First-principles data

Calculations on hexagonal Ga2CGe (No. 194) with PET-OMat-S (machine-learned potential) yield a volume per atom of 14.8 Å³/atom.
Experiment gives unstrained MgWO4 (P2/c) a volume of 10.98 Å³/atom (diffraction). Calculations on wolframite-type MgWO4 (P2/c) (-0.8% biaxial strain in the (100) plane) with PET-OMat-S+D3(BJ) (machine-learned potential) yield a volume per atom of 11.1 Å³/atom.
In the lab, Au (Fm-3m) at ambient pressure shows a volume of 16.96 Å³/atom (diffraction). With SevenNet-l3i5 (machine-learned potential), we obtain for Au (Fm-3m) (at 4 GPa) a volume per atom of 17.7 Å³/atom.
Calculations on rhombohedral FeCoSi4 (No. 166) with PET-OMat-S (machine-learned potential) yield a volume per atom of 13.0 Å³/atom.
With rev-vdW-DF2, we obtain for trigonal ScGe2SbTe5 (No. 156) a volume per atom of 29.2 Å³/atom.
With DFT (PBE), we obtain for Ta2NbAsO10 (Pm) a volume per atom of 13.6 Å³/atom.
When CuAlO2 (R-3m) is measured, the volume is 10.04 Å³/atom (diffraction). With DFT (PBE), we obtain for CuAlO2 (P4mm) a volume per atom of 11.0 Å³/atom.
Experiment gives SiS2 (I-42d) a volume of 21.34 Å³/atom (diffraction). Calculations on SiS2 (P6222) with SevenNet-l3i5 (machine-learned potential) yield a volume per atom of 27.6 Å³/atom.